Computed values

SrCa3Al2Ge2O12 in R3m by r2SCAN+rVV10 => largest atomic moment 0.05 μB, magnetisation 0.03 T, size of the spin polarisation at Fermi level 4 %
Au4 Be3 in I4/mmm, no. 139 by PBEsol => resistivity at 300 K 10 μΩ cm
Si1 Ta1 Tc1 in P-62m, no. 189 by r²SCAN => resistivity at 300 K of a square wire 8 nm wide in r2SCAN 86.8 μΩ cm
As2 Ge4 Ni1(011) surface in Pnma, no. 62, treated as non-magnetic by r²SCAN => surface energy 0.6 J/m²
Ga4 Sb2 Sn1 Te1 in I-42m, no. 121 by HSE06 => calculated least direct gap 0.79 eV
silver thioarsenate in I-42m, no. 121 by HSE06 => volume 23 Å³ per atom [measured: Ag3AsS4 (Pmn21): volume = 22.33 Å³/atom (diffraction)]
F2 O2 Sn1 Zn1 in Pmmm, no. 47 by HSE06 => calculated band gap 3.1 eV
C2 Fe1 U1 in P4/nmm, no. 129, treated as non-magnetic by r²SCAN => formation energy -0.1 eV per atom